rev-vdW-DF2 predicts that a nanosheet of ordered W0.25Mo0.75O3 (ΔL/L0 = +2% along the in-plane direction orthogonal to a shortest lattice vector, other dimensions clamped) (remark: doubtful) has a vacuum work function of 8.19 eV.
r²SCAN gives a sheet of InS (+1% biaxial strain in its plane) an IP of 5.96 eV.
GFN1-xTB (tight binding) predicts that CuPt-ordered Ga0.5Al0.5As [R3m] (ε_[0001] = -0.75%, uniaxial) has an E_strain of 0.370 meV atom⁻¹ and a uniaxial stress (tension positive) of -0.702 GPa.
GGA-PBEsol gives orthorhombic Sn2F3I [Cmcm] an a-axis lattice constant of 4.268 angstrom, a b lattice parameter of 13.52 angstrom, a cell parameter along the c axis of 9.039 angstrom, a density of 5.364 g cm⁻³, an avg. NN distance rNN of 2.393 angstrom and a smallest first-neighbour distance of iodine of 3.488 angstrom. As measured, it has a = 4.371, b = 13.502, c = 9.34 Å (diffraction, on the paper's own axes).
RPBE gives trigonal Al2NP [P3m1] an elastic tensor component C44 of 51.43 GPa.
GGA-PBEsol gives orthorhombic indium niobate (InNbO4) [Cmmm] ((010)-plane biaxial strain: +3.6%, cell clamped out of plane) an avg. NN distance rNN of 2.051 angstrom, a smallest first-neighbour distance of indium of 2.213 angstrom and a longest center-to-vertex distance in the In coordination polyhedron of 2.242 angstrom.
r²SCAN predicts that aluminum nitride (AlN) ((0001)-plane biaxial strain: -0.75%) has a static dielectric constant ε0 of 8.1. Experiment gives unstrained AlN (hexagonal, P63mc) a static permittivity of 8.9 (at 1 MHz).
GGA-PBE predicts that trigonal strontium cerate (SrCeO3) [P3m1] ((0001)-plane biaxial strain: -3%) has an a-axis lattice constant of 3.746 angstrom, a cell parameter along the c axis of 6.272 angstrom, a density of 6.008 g cm⁻³, an avg. NN distance rNN of 2.296 angstrom, a smallest first-neighbour distance of cerium of 2.182 angstrom and a longest center-to-vertex distance in the Ce coordination polyhedron of 2.527 angstrom. Experimentally, unstrained SrCeO3 (perovskite, Pnma) has a density of 5.854 g/cm³ (from unit-cell volume).
r²SCAN+D3(BJ) predicts that monoclinic MnC2O6 [P2_1/c] ((001)-plane biaxial strain: +2.4%) has an a-axis lattice constant of 4.820 angstrom, a cell parameter along the c axis of 7.576 angstrom, a density of 2.358 g cm⁻³, an avg. NN distance rNN of 1.351 angstrom, a smallest first-neighbour distance of oxygen of 1.267 angstrom and a longest center-to-vertex distance in the O coordination polyhedron of 1.299 angstrom.
MACE-MPA-0 (machine-learned potential) gives Al3GaS6 [R3] a volume of 17.9 Å3/atom.
HSE06@PBE predicts that triclinic Se5S [P1] (+2% [001] uniaxial strain, lateral dimensions fixed) has a theoretical lowest direct bandgap of 1.853 eV.
GGA-PBE gives hexagonal La-Bi compound La5Bi3 [P6_3/mcm] a volume of 34.6 Å3/atom.